First-principles data

PET-OMAD-S (machine-learned potential) run on KH [Fm-3m] finished: V/N = 22.0 Å³ per atom [measured: volume 23.15 Å³/atom (diffraction)]
PET-OMAD-S (machine-learned potential) run on HfTaSiGe [Pmm2] (remark: doubtful: it relaxed to a cell whose proportions differ from the given one's by over 8%) finished: V/N = 17.0 Å³ per atom
PET-MAD-S 1.6+D3(BJ) (machine-learned potential) run on ordered Hf0.5Zr0.5O2 [P-4m2] finished: V/N = 11.1 Å³ per atom
PBE run on proustite (silver thioarsenite) finished: V/N = 22.8 Å³ per atom [measured: volume 20.83 Å³/atom (35 K, diffraction)]
MACE-MPA-0 (machine-learned potential) run on ordered SnS1.25Se0.75 [R3m], under biaxial strain of -0.8% in the (0001) plane finished: V/N = 25.1 Å³ per atom
PBE run on InBN2 [P3m1], pressure: 6 GPa finished: V/N = 10.4 Å³ per atom
revPBE run on ordered PbS0.75Te0.25 [Cm] finished: V/N = 37.5 Å³ per atom
PET-OMAD-S (machine-learned potential) run on HfZrTiN3 [P-6m2], under biaxial strain of +1% in the (0001) plane finished: V/N = 11.0 Å³ per atom
SevenNet-l3i5 (machine-learned potential) run on WTaGeSi3 [P4mm] finished: V/N = 14.5 Å³ per atom
LDA run on thiospinel CoNi2S4 [Fd-3m], +2% biaxial strain in the (100) plane finished: V/N = 14.0 Å³ per atom
LDA run on rock-salt vanadium carbide, pressure: 15 GPa finished: V/N = 8.2 Å³ per atom [measured: VC (Fm-3m) at ambient pressure: volume 9.14 Å³/atom (diffraction)]
MACE-MPA-0 (machine-learned potential) run on Cd4SnSiO8 [P2/m] finished: V/N = 12.3 Å³ per atom
MACE-MPA-0 (machine-learned potential) run on InGa2ScN4 [P-42m] finished: V/N = 13.4 Å³ per atom
PET-OMat-S (machine-learned potential) run on IrCu2Al [R3m], at 2.5 GPa finished: V/N = 12.9 Å³ per atom
PET-OMAD-S (machine-learned potential) run on In4GaAlSb6 [P3m1] finished: V/N = 32.6 Å³ per atom
r2SCAN run on Hg4S3Se [P3m1] (remark: doubtful) finished: V/N = 27.0 Å³ per atom